Formula, Space group, Case, experimental value, Method, Result
NaNbO2, P63/mmc, "temperature: 300, bands: hse06, carriers: holes, doping: 19", -, derived from HSE06 and from r²SCAN's bands fitted to HSE06's (with spin-orbit coupling), calculated band gap with SOC 2.26 eV
tin telluride (SnTe), "R-3m, No. 166", -, SnTe (Fm-3m): density = 6.452 g/cm³ (300 K), vdW-DF-cx, crystallographic density Dx 6.32 g/cm^3; decomposition energy ΔEd (compound minus competing phases) 66 meV per atom; DOS at the Fermi level 0.06 per eV per atom
CsCu4Se3, "P4/mmm, No. 123", -, -, r²SCAN, crystallographic density Dx 6.14 g/cm^3; decomposition energy ΔEd (compound minus competing phases) 11 meV per atom; cohesive energy 3.44 eV/atom; DOS at the Fermi level 0.45 per eV per atom
MgZn2As2, "P-3m1, No. 164", -, -, r²SCAN+rVV10, largest principal effective mass of holes 1.11 m0; separation ΔE between the top valence band and the next lower band at the hole band edge 0.00 eV; minimum energy separation to the next conduction band for states near the CBM 1.20 eV; smallest energy separation to the next band among states near the valence band maximum 0.00 eV; average effective mass of the heavier carrier 0.75 m0
YInSb2O8, P2/c, -, -, r²SCAN, average electron effective mass 0.33 m0
AsTeI, "P3m1, No. 156", -, -, HSE06, calculated Eg^dir 1.59 eV
defect chalcopyrite zinc thiogallate, -, -, -, HSE06, formation enthalpy -0.9 eV/atom
Ca3Sn4Te7, R-3m, -, -, HSE06, calculated energy band gap 1.1 eV
YCuS2, "P3m1, No. 156", -, -, r²SCAN+rVV10, calculated energy band gap 1.5 eV
Li2AuSn, "F-43m, No. 216", -, volume = 16.68 Å³/atom (diffraction), r²SCAN, volume per atom 17 A^3/atom
NbPt3, P21/m, -, -, "r²SCAN, from the Fermi surface", ⟨ħω_p⟩ 2.77 eV
Pb3Ta4O13, R3m, -, -, HSE06, formation enthalpy -2.5 eV/atom
Cs2BiH, "Pnma, No. 62", -, -, r²SCAN, calculated Kane energy at the minimum direct band gap 0.00 eV; calculated optical absorption edge minus bandgap 0.21 eV
ThCBr, "C2/m, No. 12", -, -, r²SCAN+rVV10, plasma frequency averaged over directions in the layer plane 3.63 eV
CaPd2Ge2, "I4/mmm, No. 139", "wavelength: 633, thickness: 10", -, "PBEsol, from the optical spectrum", plasma frequency ωp of the free electrons 5.40 eV
FeP4, P21/c, -, -, r²SCAN, formation enthalpy -0.3 eV/atom
LiTlHgO3, "C2/m, No. 12", -, -, HSE06, calculated energy band gap 0.8 eV
Th2SbN2, I4/mmm, -, "density = 9.17 g/cm³ (U2N2Sb type, X-ray density)", r²SCAN+rVV10, crystallographic density Dx 9.07 g/cm^3; decomposition energy ΔEd (compound minus competing phases) -28 meV per atom; cohesive energy 6.79 eV/atom; DOS at the Fermi level 0.18 per eV per atom
metacinnabar (mercury sulfide), -, -, "HgS (F-43m): optical gap = 0.54 eV (film, absorption edge from transmission and reflection)", HSE06 with spin-orbit coupling, CBM spin splitting (HSE06) 0.000 meV; HSE06+SOC band gap 0.38 eV; valence-band-edge spin splitting calculated with HSE06 0.000 meV; energy separation between the VBM and the split-off band in HSE06 0.062 eV; CBM Rashba splitting coefficient calculated with HSE06 0.00 eV Å; Rashba spin-orbit coupling parameter at the top of the valence band in HSE06 0.01 eV Å
NaInO2, R-3m, -, -, r²SCAN, crystallographic density Dx 5.70 g/cm^3; decomposition energy ΔEd (compound minus competing phases) -171 meV per atom; cohesive energy 4.17 eV/atom
TiTaH4, I41/amd, element: H, -, "PET-MAD, harmonic, on a structure that the potential relaxed and DFT didn't", "lowest zone-center optical phonon frequency (MLIP, imaginary shown as negative) 120 cm-1; highest Γ-point phonon frequency without LO-TO splitting (machine-learning potential) 1417 cm-1; lowest cell-doubling zone-boundary phonon frequency (MLIP, imaginary modes shown as negative) 66 cm-1; MLIP minimum phonon frequency ω_min (negative if imaginary, otherwise 0) 0 cm-1; maximum phonon frequency (machine-learning potential) 1421 cm-1; ⟨ωph⟩ (ML potential) 888 cm-1"
AgNbS2, P63mc, -, -, r²SCAN+rVV10, net magnetization 0.0 μ_B/atom
CaThNb2O8, "C2, No. 5", -, -, DD-r²SCANH with spin-orbit coupling, calculated energy band gap 6.1 eV
CaMgGa3, "I-4m2, No. 119", -, -, PBEsol, lowest principal resistivity ρ_min at 300 K (phonon scattering only) 13.31 μΩ cm; ratio of the largest to the smallest principal resistivity 1.80; ρ(300 K) for 8 nm × 8 nm wire 30.0 μΩ cm
TiP-type HfAs, -, -, -, r²SCAN, minimum over directions of the r2SCAN phonon-limited resistivity ρ at 300 K 31.49 μΩ cm
CsSbB2O6, "Pna21, No. 33", -, -, r²SCAN, optical dielectric constant 2.98; lowest zone-centre optical mode frequency -7 cm-1; max. Gamma-point phonon frequency (incl. LO/TO splitting) 1483 cm-1
CaRh2, Fd-3m, -, -, "phonons alone in PBEsol, at 300 K", electronic mean free path ℓ at T = 300 K 2.1 nm
Ca4TiN4, "P-1, No. 2", -, -, r²SCAN with independent particles and HSE06's gap, independent-particle electronic dielectric constant 5.55; spread in the absorption edge across light polarizations 0.16 eV; photovoltaic efficiency limit for an absorber thickness of 500 nm 5.3 %; linear absorption coefficient at a wavelength of 589 nm 0.00 per μm
Na7Pd2As, "C2/m, No. 12", -, -, r²SCAN, "avg. imaginary dielectric constant from band-to-band transitions (800–2500 nm) 18.8; volume-normalized absorption cross-section of a small spherical particle in water, averaged over λ = 700–1350 nm 8.5 μm² per μm³; volume-normalized absorption cross-section of a small spherical particle in water, averaged over λ = 400–700 nm 54.0 μm² per μm³"
MgI2O4F4, "C2/m, No. 12", -, -, r²SCAN, formation enthalpy -1.5 eV/atom
ZnC2H5Cl, "Pmn21, No. 31", -, -, r²SCAN+rVV10, crystallographic density Dx 2.23 g/cm^3; decomposition energy ΔEd (compound minus competing phases) 107 meV per atom; cohesive energy 3.65 eV/atom
SiSeS, "I212121, No. 24", -, -, r²SCAN, static dielectric constant ε0 8